Simulation summary

[DFT-PBEsol] ilmenite-type zinc metastannate: average volume per atom = 11.4 Å3/atom
[DFT-PBE] Cd2Sn2AsP3 (space group No. 5): average volume per atom = 26.9 Å3/atom
[DFT (LDA)] Fe2CoNi (space group No. 123): average volume per atom = 10.0 Å3/atom
[DFT-PBEsol] BaCaNb2O6 (space group No. 123): average volume per atom = 13.1 Å3/atom
[DFT-PBE] Na3LiNb4O12 (space group No. 146): average volume per atom = 12.8 Å3/atom
[MACE-MPA-0 (machine-learned potential)] Li3Cd (space group Pm-3m): average volume per atom = 18.4 Å3/atom
[DFT-PBE] ordered Al0.5Ga0.5F3 (space group No. 148): average volume per atom = 12.1 Å3/atom
[MACE-MPA-0 (machine-learned potential)] Co2Pd (space group I4/mmm): average volume per atom = 12.6 Å3/atom
[PET-OMAD-S (machine-learned potential)] RbTlSnF6 (space group No. 156): average volume per atom = 16.9 Å3/atom
[SevenNet-0 (machine-learned potential)] GeC7 (space group P-43m): average volume per atom = 6.8 Å3/atom
[PET-OMAD-S+D3(BJ) (machine-learned potential)] rutile tin dioxide: average volume per atom = 12.0 Å3/atom; vs measured: volume = 11.91 Å³/atom (diffraction)
[PET-OMAD-S+D3(BJ) (machine-learned potential)] ordered Cd0.5Hg0.5Br2 (space group No. 12): average volume per atom = 27.1 Å3/atom